Formula, Space group, System, Functional, Remark, Highest optical phonon frequency at Γ [cm^-1], expt.
Al3GaIn2Sb6, P31m, -, SevenNet-l3i5 (machine-learned potential), without LO-TO splitting, 264, -
Co3Si, Pm-3m, "(111) biaxial strain, ε_∥ = +1.5%, ε_⊥ = 0", HISS, without LO-TO splitting, 307, -
GeSiCSn, Cc, at 5 GPa, GGA-PBEsol, without LO-TO splitting, 791, -
AlCoIrTi, F-43m, -, r²SCAN, without LO-TO splitting, 329, -
CuPt4, I4/m, biaxially strained by +1.6% in the (001) plane, r²SCAN, without LO-TO splitting, 179, -
AgBiBr6Li2, R3, -, r²SCAN, without LO-TO splitting, 224, -
BiCuLi2, F-43m, -, PET-OMat-S (machine-learned potential), without LO-TO splitting, 313, -
Y2PtAg, Fm-3m, -, WC, without LO-TO splitting, 169, -
InO8ScW2, P-3m1, -, GGA-PBEsol, without LO-TO splitting, 996, -
BaCa4Cd, P4/mmm, +3% biaxial strain in the (001) plane, AM05, without LO-TO splitting, 183, -
ordered SrS0.25Se0.75, P4/mmm, -, GGA-PBEsol, without LO-TO splitting, 221, -
Ag2CdGeS4, I-4, biaxially strained by +2.25% in the (001) plane, DFT-LDA, without LO-TO splitting, 359, -
La2Rh2Ag, P2/m, -, PET-MAD-S 1.6 (machine-learned potential), without LO-TO splitting, 163, -
CGe5, P21, under uniaxial strain of +4.5% in the [010] direction, PET-MAD-S 1.6 (machine-learned potential), without LO-TO splitting, 548, -
As2Li3Y, P-3m1, -, PET-OMAD-S (machine-learned potential), without LO-TO splitting, 443, -
CuGe3Sr, I4mm, -, GGA-PBEsol, without LO-TO splitting, 223, -
BePb3S4, C2/m, -, HSE, without LO-TO splitting, 961, -
Fe2B, C2/m, -, SevenNet-0 (machine-learned potential), without LO-TO splitting, 615, -
Hf4PdPt3Ge4, P-43m, on the lattice of Ti4PdPt3Ge4, PET-MAD-S 1.6 (machine-learned potential), without LO-TO splitting, 255, -
Cl (elemental chlorine), P21/c, under 1.5 GPa pressure, DFT-LDA, without LO-TO splitting, 430, "Cl (Cmce) at ambient pressure: highest zone-centre phonon 540 cm⁻¹ (15 K, Raman spectroscopy)"
Al3Ga2InN6, P3m1, -, GGA-PBEsol, without LO-TO splitting, 813, -
AsCsF6K, P3m1, -, HSE, without LO-TO splitting, 521, -
Pt2Cu5Ni, I4/mmm, +2% biaxial strain in the (100) plane, r²SCAN, without LO-TO splitting, 254, -
AlClS, P3m1, "uniaxial strain ∥ [1-100]: +1.5%, transverse dimensions constant", rVV10, without LO-TO splitting, 550, -